Simulation summary

- Y<sub>4</sub>Ti<sub>4</sub>Si<sub>3</sub>Ge (I4mm, #107): vdW-DF3-opt1 computed band gap E<sub>g</sub> 0.0 eV
- TaGe (P3m1): DFT (PBEsol) computed band gap E<sub>g</sub> 0.0 eV
- Pb<sub>2</sub>SeTe (Pmc2<sub>1</sub>, #26): SCAN0 computed band gap E<sub>g</sub> 2.0 eV; vs lab value: PbSe0.5Te0.5 (alloy, Fm-3m): band gap = 0.3 eV (300 K, optical gap)
- Hg6SSeTe4 (P3m1): hybrid DFT (HSE06) computed band gap E<sub>g</sub> 0.0 eV
- Sr<sub>2</sub>OI<sub>2</sub> (Ibam, #72): DFT (r2SCAN) computed band gap E<sub>g</sub> 3.8 eV
- LiH (R3m), -1.5% biaxial strain in the (0001) plane: DFT-LDA computed band gap E<sub>g</sub> 2.8 eV
- Al<sub>6</sub>PAs<sub>3</sub>Sb<sub>2</sub> (P3m1, #156): hybrid DFT (HSE06) computed band gap E<sub>g</sub> 1.2 eV
- Cs<sub>6</sub>Te<sub>2</sub>SeS (P3, #143), in the Fr<sub>6</sub>Te<sub>2</sub>SeS lattice: TM computed band gap E<sub>g</sub> 1.6 eV